{"compound": "Eu2H3Cl", "space_group": "P-3m1", "method": "optPBE-vdW", "largest atomic spin magnetic moment [μ_B]": 6.628}
{"compound": "FeF₂", "space_group": "C2/m", "measured": "FeF2 (rutile, P42/mnm): ordered moment 3.93 μB (single crystal, for Fe, high-energy nonresonant magnetic x-ray diffraction)", "method": "HSE06", "remark": "not the ground state", "largest atomic spin magnetic moment [μ_B]": 3.613}
{"compound": "RbTlLiMnH₆", "space_group": "P3m1", "method": "HSE06", "largest atomic spin magnetic moment [μ_B]": 1.764, "energy of mixing ΔE_mix (reference states: Tl₂LiMnH₆ and Rb₂LiMnH₆, both in space group P-3m1) [meV atom⁻¹]": -2.055}
{"compound": "CrCoTe₂Br₂", "space_group": "P-1", "method": "optB88-vdW", "largest atomic spin magnetic moment [μ_B]": 3.081}
{"compound": "UV₂O₆", "space_group": "C2/m", "method": "r2SCAN", "largest atomic spin magnetic moment [μ_B]": 1.385}
{"compound": "Gd2SCl4", "space_group": "C2/c", "method": "HISS", "largest atomic spin magnetic moment [μ_B]": 7.005}
{"compound": "MgMnF₄ (001) surface", "space_group": "C2/c", "system": "7.3 Å film", "method": "r2SCAN", "largest atomic spin magnetic moment [μ_B]": 4.327}
{"compound": "La₃MnGaS₇", "space_group": "P6₃", "method": "r2SCAN+rVV10", "remark": "not the ground state", "largest atomic spin magnetic moment [μ_B]": 4.398}